Calculated properties

When NaV2O5 (Pmmn) is measured, the volume is 12.12 Å³/atom (diffraction). Within r²SCAN, alpha′-NaV2O5 is found to have a volume of 12.2 Å³/atom.
Within r²SCAN+U, La2Mn7O10 [I-4m2] is found to have a volume of 13.9 Å³/atom.